{"formula": "HfZrAs2P2", "sg": "Pm, no. 6", "case": "uniaxial strain ∥ [100]: -2.4%", "xc": "PET-MAD-S 1.6 (machine-learned potential)", "mean atomic volume [Å3/atom]": 18}
{"formula": "Cu2NI", "sg": "I-4m2, no. 119", "xc": "PET-OMAD-S (machine-learned potential)", "mean atomic volume [Å3/atom]": 19}
{"formula": "Ni3Cu3Sn2", "sg": "R-3m", "case": "at 4 GPa", "xc": "PBE", "mean atomic volume [Å3/atom]": 13}
{"formula": "SnSi3C4", "sg": "P-43m, no. 215", "xc": "LDA", "mean atomic volume [Å3/atom]": 11}
{"formula": "Ta2Nb2AsP3", "sg": "C2, no. 5", "case": "uniaxial strain ∥ [100]: +2%", "xc": "r2SCAN", "mean atomic volume [Å3/atom]": 16}
{"formula": "Bi (bismuth)", "sg": "P4/nmm, no. 129", "xc": "MACE-MPA-0 (machine-learned potential)", "mean atomic volume [Å3/atom]": 35, "lab value": "Bi (R-3m): volume = 35.39 Å³/atom (diffraction)"}
{"formula": "ilmenite (TiFeO3)", "xc": "PBEsol", "mean atomic volume [Å3/atom]": 10, "lab value": "volume = 10.53 Å³/atom (diffraction)"}
{"formula": "MgZn5O6", "sg": "P3m1, no. 156", "xc": "revPBE+D3(BJ)", "mean atomic volume [Å3/atom]": 12}